Crystal & Symmetry & Theory & E$_{form}$ [eV atom⁻¹] & lab value \\
\hline
LaNiF7 & P21 & r2SCAN+U & -2.85 & - \\
Rh$_{2}$In$_{2}$Pb & P-3m1 & r²SCAN & -0.29 & - \\
delafossite CuAlO2 & R-3m & r2SCAN+rVV10 & -2.33 & - \\
Bi2Pd2Pt7Te6 & Cm & r2SCAN+rVV10 & -0.32 & - \\
BaCu$_{5}$S$_{4}$ & Imm2 & r²SCAN & -0.66 & - \\
CaRu$_{2}$B$_{2}$ & Fddd & r²SCAN & -0.40 & - \\
CsPt2Ge2 & I4/mmm & PBE & -0.45 & - \\
MgCoGe & P4/nmm & r²SCAN & -0.21 & - \\
Cu$_{2}$SiTe$_{3}$ & Cc & r²SCAN & -0.11 & - \\
CdI2-type hafnium(IV) sulfide & - & r2SCAN+D4 & -1.81 & - \\
Y$_{2}$Co$_{2}$I & R-3m & r²SCAN & -0.58 & - \\
Pd$_{2}$Pt$_{2}$Te & Cmcm & r²SCAN & -0.14 & - \\
LiGaSnS$_{4}$ & I-4 & r2SCAN+rVV10 & -0.86 & - \\
HgPo & F-43m & r2SCAN+rVV10 & -0.02 & - \\
LiEr$_{2}$NS$_{2}$ & P-3m1 & r²SCAN & -2.02 & - \\
ZrNiSi & F-43m & r²SCAN & -0.88 & - \\
Rb$_{2}$B$_{4}$N$_{4}$S & P6$_{3}$/mmc & r²SCAN & -1.29 & - \\
ZnB2S4 & P21 & r²SCAN & -0.54 & - \\
lithium hexafluoroarsenate(V) (LiAsF$_{6}$) & R-3 & r2SCAN+rVV10 & -2.63 & - \\
LaIrIn & Pnma & r²SCAN & -0.78 & - \\
Sr$_{2}$Mn$_{2}$O$_{5}$ & Pbam & r2SCANh & -2.63 & - \\
YPd$_{2}$Bi & Fm-3m & r²SCAN & -0.76 & - \\
KBr & P42/mmc & r²SCAN & -1.80 & KBr (Fm-3m): formation enthalpy = -393.9 kJ/mol (compiled standard enthalpy) \\
YZrSb & I4/mmm & r2SCAN+rVV10 & -0.96 & - \\